crystal, symmetry, system, experiment, functional, result
ordered Sn₀.₅Si₁.₅GeC, "P3m1, No. 156", -, -, rev-vdW-DF2, lattice parameter along the a axis 3.170 Å; unit-cell parameter c 14.88 Å; crystal density 4.771 g/cm³; avg. NN distance rNN 2.147 Å
Ti₂PtPdSi₄, "Pm, No. 6", -, -, DFT (PBE), lattice parameter along the a axis 5.522 Å; lattice parameter b 3.746 Å; unit-cell parameter c 6.078 Å; crystal density 6.731 g/cm³; avg. NN distance rNN 2.482 Å; cell angle beta (conventional cell) 90.79 degrees
SrCu₂O₂, "I4₁/amd, No. 141", +2% biaxial strain in the (110) plane, "unstrained SrCu2O2 (I41/amd): a = 5.469, c = 9.826 Å (powder), density = 5.54 g/cm³ (single crystal, X-ray density, X-ray diffraction)", DFT (r2SCAN), lattice parameter along the a axis 5.445 Å; unit-cell parameter c 10.04 Å; crystal density 5.512 g/cm³; avg. NN distance rNN 1.983 Å; shortest O–neighbor distance in the first coordination shell 1.850 Å; longest O–neighbour distance in the first coordination sphere 1.850 Å
WMo3S4Se4, P3m1, -2% biaxial strain in the (0001) plane, -, r2SCAN+D3(BJ), lattice parameter along the a axis 3.170 Å; unit-cell parameter c 25.56 Å; crystal density 6.838 g/cm³; avg. NN distance rNN 2.443 Å; shortest Mo–neighbor distance in the first coordination shell 2.392 Å; longest Mo–neighbour distance in the first coordination sphere 2.509 Å
YSc₂In₂N₅, "R3̄m, No. 166", +1% uniaxial strain along [1-100], -, DFT (PBEsol), lattice parameter along the a axis 3.320 Å; unit-cell parameter c 39.26 Å; crystal density 6.403 g/cm³; avg. NN distance rNN 2.296 Å; shortest Y–neighbor distance in the first coordination shell 2.345 Å; longest Y–neighbour distance in the first coordination sphere 2.356 Å
NbCo₂Pt, "P4/mmm, No. 123", +2% uniaxial strain along [110], -, DFT (PBEsol), lattice parameter along the a axis 3.821 Å; unit-cell parameter c 3.551 Å; crystal density 13.00 g/cm³; avg. NN distance rNN 2.608 Å; shortest Pt–neighbor distance in the first coordination shell 2.608 Å; longest Pt–neighbour distance in the first coordination sphere 2.732 Å
SrCaHf2O6, P4/mmm, -, -, DFT (PBEsol), lattice parameter along the a axis 5.769 Å; unit-cell parameter c 4.079 Å; crystal density 7.104 g/cm³; avg. NN distance rNN 2.208 Å
SnSi₃CGe₃, "Cm, No. 8", -0.75% biaxial strain in the (001) plane, -, DFT (PBE), lattice parameter along the a axis 7.690 Å; lattice parameter b 7.623 Å; unit-cell parameter c 6.559 Å; crystal density 4.553 g/cm³; avg. NN distance rNN 2.154 Å; shortest Ge–neighbor distance in the first coordination shell 2.383 Å
TaNbN2, P3m1, -, -, DFT (PBE), lattice parameter along the a axis 3.167 Å; unit-cell parameter c 6.057 Å; crystal density 9.529 g/cm³; avg. NN distance rNN 1.981 Å
Zr₃CN₂, "P3̄m1, No. 164", -2% biaxial strain in the (0001) plane, -, DFT (PBEsol), lattice parameter along the a axis 3.189 Å; unit-cell parameter c 8.061 Å; crystal density 7.336 g/cm³; avg. NN distance rNN 2.267 Å; shortest Zr–neighbor distance in the first coordination shell 2.258 Å; longest Zr–neighbour distance in the first coordination sphere 2.306 Å
rhombohedral InSe, -, -1.6% uniaxial strain along [11-20], "unstrained InSe (rhombohedral, R3m): a = 4.005, c = 24.96 Å (X-ray diffraction), density = 5.59 g/cm³", PBE+D3(BJ), lattice parameter along the a axis 4.035 Å; unit-cell parameter c 25.01 Å; crystal density 5.533 g/cm³; avg. NN distance rNN 2.653 Å; shortest In–neighbor distance in the first coordination shell 2.653 Å; longest In–neighbour distance in the first coordination sphere 2.792 Å
Hf2SSe3, P3m1, -1.5% biaxial strain in the (0001) plane, -, PBE+D3(BJ), lattice parameter along the a axis 3.636 Å; unit-cell parameter c 12.08 Å; crystal density 7.512 g/cm³; avg. NN distance rNN 2.615 Å; shortest Hf–neighbor distance in the first coordination shell 2.533 Å; longest Hf–neighbour distance in the first coordination sphere 2.667 Å
Zn₃InAlO₆, "R3m, No. 160", -, -, DFT (PBE), lattice parameter along the a axis 3.295 Å; unit-cell parameter c 41.89 Å; crystal density 5.489 g/cm³; avg. NN distance rNN 1.977 Å; shortest O–neighbor distance in the first coordination shell 1.895 Å; longest O–neighbour distance in the first coordination sphere 2.207 Å
GeSb, "Fm3̄m, No. 225", -, -, DFT (PBE), lattice parameter along the a axis 5.811 Å; crystal density 6.581 g/cm³; avg. NN distance rNN 2.905 Å; smallest separation between any germanium atom and another atom 2.905 Å
LiBSe₂, "P3m1, No. 156", -1.5% biaxial strain in the (0001) plane, -, DFT-LDA, lattice parameter along the a axis 3.453 Å; unit-cell parameter c 6.500 Å; crystal density 4.348 g/cm³; avg. NN distance rNN 2.069 Å; shortest Se–neighbor distance in the first coordination shell 1.890 Å; longest Se–neighbour distance in the first coordination sphere 2.187 Å
ordered In₀.₅Ga₀.₅P, "P3m1, No. 156", -4.5% biaxial strain in the (0001) plane, -, DFT (PBEsol), lattice parameter along the a axis 3.808 Å; unit-cell parameter c 13.49 Å; crystal density 4.832 g/cm³; avg. NN distance rNN 2.381 Å; shortest In–neighbor distance in the first coordination shell 2.448 Å; longest In–neighbour distance in the first coordination sphere 2.524 Å
PrCo₉P₅, "P6₃/mmc, No. 194", -, -, DFT (PBE), lattice parameter along the a axis 6.668 Å; unit-cell parameter c 9.813 Å
Cu2ClBr, P3m1, +0.8% biaxial strain in the (0001) plane, -, DFT (PBE), lattice parameter along the a axis 3.975 Å; unit-cell parameter c 19.38 Å; crystal density 4.555 g/cm³; avg. NN distance rNN 2.399 Å; shortest Cu–neighbor distance in the first coordination shell 2.340 Å; longest Cu–neighbour distance in the first coordination sphere 2.500 Å
Ga₂NP, "Pm, No. 6", -1% biaxial strain in the (100) plane, -, DFT (PBEsol), lattice parameter along the a axis 6.123 Å; lattice parameter b 3.470 Å; unit-cell parameter c 11.48 Å; crystal density 5.022 g/cm³; avg. NN distance rNN 2.068 Å; shortest N–neighbor distance in the first coordination shell 1.938 Å
ordered TiSi₀.₆₂₅Ge₀.₃₇₅, "P2/m, No. 10", -, -, DFT (PBEsol), lattice parameter along the a axis 4.326 Å; lattice parameter b 3.616 Å; unit-cell parameter c 15.10 Å; crystal density 5.227 g/cm³; avg. NN distance rNN 2.602 Å; cell angle beta (conventional cell) 94.34 degrees
ordered Hf₀.₅Ti₀.₅VO₄, "P2, No. 3", +0.8% biaxial strain in the (001) plane, -, DFT (PBE), lattice parameter along the a axis 5.474 Å; lattice parameter b 5.486 Å; unit-cell parameter c 5.538 Å; crystal density 5.241 g/cm³; avg. NN distance rNN 1.939 Å; shortest V–neighbor distance in the first coordination shell 1.921 Å
MoSSe, "P6̄m2, No. 187", +2% biaxial strain in the (0001) plane, -, PBE+D3(BJ), lattice parameter along the a axis 3.275 Å; unit-cell parameter c 12.31 Å; crystal density 6.013 g/cm³; avg. NN distance rNN 2.478 Å; shortest Mo–neighbor distance in the first coordination shell 2.429 Å; longest Mo–neighbour distance in the first coordination sphere 2.527 Å
AgSbS₂, "Pmmm, No. 47", +1.6% biaxial strain in the (001) plane, "unstrained AgSbS2 (miargyrite, C2/c): density = 5.2 g/cm³", DFT (PBEsol), lattice parameter along the a axis 3.564 Å; lattice parameter b 3.815 Å; unit-cell parameter c 7.122 Å; crystal density 5.038 g/cm³; avg. NN distance rNN 2.498 Å; shortest Sb–neighbor distance in the first coordination shell 2.696 Å
ZrMoSe2Te2, Cm, +1% uniaxial strain along [001], -, PBE+D3(BJ), lattice parameter along the a axis 14.34 Å; lattice parameter b 3.210 Å; unit-cell parameter c 6.400 Å; crystal density 6.933 g/cm³; avg. NN distance rNN 2.655 Å; shortest Se–neighbor distance in the first coordination shell 2.526 Å
WO₃, "Pm3̄m, No. 221", -, a = 3.772 Å (powder); WO3 (α): density = 7.29 g/cm³ (theoretical (X-ray) density), DFT (PBE), lattice parameter along the a axis 3.834 Å; crystal density 6.829 g/cm³; avg. NN distance rNN 1.917 Å; shortest W–neighbor distance in the first coordination shell 1.917 Å; longest W–neighbour distance in the first coordination sphere 1.917 Å
Sr₃ZrTi₂O₉, "Cmmm, No. 65", -1.5% biaxial strain in the (001) plane, -, DFT (r2SCAN), lattice parameter along the a axis 5.552 Å; lattice parameter b 16.66 Å; unit-cell parameter c 4.051 Å; crystal density 5.263 g/cm³; avg. NN distance rNN 2.097 Å; shortest Ti–neighbor distance in the first coordination shell 1.906 Å
Ba₃HfSn₂O₉, "P4/mmm, No. 123", -2% biaxial strain in the (001) plane, -, DFT (r2SCAN), lattice parameter along the a axis 4.068 Å; unit-cell parameter c 12.55 Å; crystal density 7.768 g/cm³; avg. NN distance rNN 2.213 Å; shortest Ba–neighbor distance in the first coordination shell 2.876 Å; longest Ba–neighbour distance in the first coordination sphere 2.930 Å
In₄P₂NSb, "R3m, No. 160", +0.5% biaxial strain in the (0001) plane, -, DFT (r2SCAN), lattice parameter along the a axis 4.132 Å; unit-cell parameter c 41.06 Å; crystal density 5.392 g/cm³; avg. NN distance rNN 2.447 Å; shortest P–neighbor distance in the first coordination shell 2.509 Å; longest P–neighbour distance in the first coordination sphere 2.583 Å
Ge2Si5C5, Cm, at 1.5 GPa, -, DFT (PBE), lattice parameter along the a axis 14.65 Å; lattice parameter b 3.265 Å; unit-cell parameter c 6.642 Å; crystal density 3.710 g/cm³; avg. NN distance rNN 1.885 Å; shortest Ge–neighbor distance in the first coordination shell 2.025 Å
RbAsF₆, "R3̄, No. 148", -2.4% uniaxial strain along [0001], -, DFT (PBE), lattice parameter along the a axis 5.705 Å; crystal density 3.195 g/cm³; avg. NN distance rNN 1.926 Å; shortest Rb–neighbor distance in the first coordination shell 2.974 Å; longest Rb–neighbour distance in the first coordination sphere 2.974 Å
Pd6GeSi2, P-6, -, -, DFT (PBE), lattice parameter along the a axis 6.623 Å; unit-cell parameter c 3.501 Å; crystal density 9.581 g/cm³; avg. NN distance rNN 2.500 Å; shortest Pd–neighbor distance in the first coordination shell 2.455 Å; longest Pd–neighbour distance in the first coordination sphere 2.955 Å
ordered Cd₀.₈Hg₀.₂Se, "P3m1, No. 156", -, -, DFT (r2SCAN), lattice parameter along the a axis 4.351 Å; unit-cell parameter c 35.48 Å; crystal density 5.965 g/cm³; avg. NN distance rNN 2.662 Å; shortest Se–neighbor distance in the first coordination shell 2.657 Å; longest Se–neighbour distance in the first coordination sphere 2.685 Å